{"compound": "Sc2AsPO8", "space_group": "I-4m2", "method": "r2SCAN", "theoretical bandgap energy [eV]": 4.42}
{"compound": "HfSn3S8", "space_group": "R-3m", "system": "+1% biaxial strain in the (0001) plane", "method": "PBEsol", "strain perpendicular to the (0001) plane [%]": -0.457}
{"compound": "C1 Ta1 V1", "space_group": "P3m1", "method": "PBE", "a [angstrom]": 3.025, "c-axis length [angstrom]": 4.743, "mass density [g cm⁻³]": 10.77, "avg. NN distance rNN [angstrom]": 2.097}
{"compound": "Au2CuClBr2", "space_group": "P3m1", "method": "PET-OMat-S (machine-learned potential)", "atomic volume [A^3/atom]": 21.7}
{"compound": "rock-salt BaS", "space_group": "Fm-3m", "system": "+2% uniaxial strain along [110], other dimensions held", "measured": "unstrained BaS (Fm-3m): highest zone-centre phonon = 150 cm⁻¹ (infrared reflection TO mode)", "method": "PET-OMAD-S (machine-learned potential)", "remark": "without LO-TO splitting", "top zone-centre optical mode [cm⁻¹]": 146}
{"compound": "Cd6S3SeTe2", "space_group": "Pmm2", "method": "PBEsol", "directionally averaged hole effective mass (harmonic mean) [mₑ]": 0.161}
{"compound": "O6 Si2 Zr1", "space_group": "C2", "system": "ε_[100] = +2%, uniaxial", "method": "PET-OMAD-S (machine-learned potential)", "atomic volume [A^3/atom]": 15.8}
{"compound": "CoSnN2", "space_group": "P3m1", "method": "PET-OMat-S (machine-learned potential)", "bulk modulus B [GPa]": 113}
{"compound": "Ni1 Pt1 Si2", "space_group": "Pmc2_1", "method": "PBE", "D(E) averaged from about 0.2 eV below to about 0.2 eV above EF [states/eV per atom]": 0.248}
{"compound": "Nb1 Si4 Ti2 Zr1", "space_group": "Pmm2", "method": "r2SCAN", "remark": "doubtful: it includes the strain energy of another functional's geometry", "formation energy per atom [eV per atom]": -0.47}
{"compound": "hcp Ag", "space_group": "P63/mmc", "system": "+2.4% biaxial strain in the (10-10) plane", "method": "PBEsol", "remark": "without LO-TO splitting", "top zone-centre optical mode [cm⁻¹]": 159}
{"compound": "jadeite (NaAlSi2O6)", "method": "mBJ", "remark": "doubtful", "directionally averaged hole effective mass (harmonic mean) [mₑ]": 3.663}
{"compound": "Cd1 Se1 Te1 Zn1", "space_group": "R3m", "method": "PBE", "atomic volume [A^3/atom]": 29.7}
{"compound": "Al1 N6 Sc4 Y1", "space_group": "P4mm", "system": "+2% biaxial strain parallel to (001)", "method": "PBE", "remark": "doubtful: the average over energy may be far from the value at the Fermi level itself, and can even change the other way", "D(E) averaged from about 0.4 eV below to about 0.4 eV above EF [states/eV per atom]": 0.030}
{"compound": "Cl4 Cu1 Rb2", "space_group": "Cmce", "system": "-1% biaxial strain parallel to (001)", "method": "PBEsol", "maximum site-projected spin moment [μ_B]": 0.475, "energy relative to the unstrained structure [meV atom⁻¹]": 0.863, "average in-plane normal stress (+ tensile, − compressive) [GPa]": -0.435}
{"compound": "FeOF", "space_group": "Pmn21", "method": "r2SCAN", "atomic volume [A^3/atom]": 10.9}